Computed values

crystal  space group  functional  remark  result  experimental value
rutile tin(IV) oxide  P4₂/mnm, tetragonal  rVV10  -  calculated bandgap 0.44 eV  band gap 3.6 eV (bulk)
hexagonal diiron phosphide  P-62m, hexagonal  PBE+D3  -  shear modulus of a randomly oriented polycrystal 98.9 GPa; isotropic Young's modulus 258 GPa; isotropic Poisson's ratio 0.307; c11 335 GPa; c12 125 GPa; c13 191 GPa  -
skutterudite CoAs3  Im-3  DFT (LDA)  without LO-TO splitting  highest phonon wavenumber at q = 0 (without LO–TO splitting) 333 cm^-1  -
tetragonal palladium monoselenide  P4₂/mbc, tetragonal  DFT-r2SCAN  -  cell parameter a 11.688 angstrom; lattice constant c 7.057 angstrom  a = 11.565, c = 6.998 Å
B32 LiIn  -  revPBE+D3  -  c33 46.3 GPa; c44 36.3 GPa; c66 36.3 GPa  C44 26.66 GPa (single crystal, 293 K, ultrasonic)
cubic Laves phase ytterbium dialuminide  -  DFT-r2SCAN  -  atomic volume 19.9 Å3/atom  -
orthorhombic perovskite NaOsO₃  -  BLYP  -  E_form -1.39 eV/atom  -
orthorhombic chromium(III) oxide chloride  Pmmn, orthorhombic  r2SCAN+D4  -  incompressibility 47 GPa  bulk modulus 29 GPa (orthorhombic FeOCl-type layered ambient phase, single crystal, single-crystal x-ray diffraction in diamond anvil cell)
CsNO3  P31  HSEsol  -  E_form -1.07 eV/atom  formation enthalpy -121.14 kcal/mol (298 K)
cubic cobaltosic oxide  -  revPBE+D3  D3 may have made this false; in its own antiferromagnetic order  magnetization M 0.00 Bohr magnetons per atom  -
orthorhombic BaSm₂ZnO₅  Pnma, orthorhombic  RPBE  -  atomic volume 15.4 Å3/atom  volume 14.64 Å³/atom (diffraction)
hexagonal Cs₂W₃O₉(TeO₃)  P6₃, hexagonal  rev-vdW-DF2  -  cell parameter a 7.372 angstrom; lattice constant c 12.366 angstrom  a = 7.328, c = 12.408 Å (296 K, diffraction)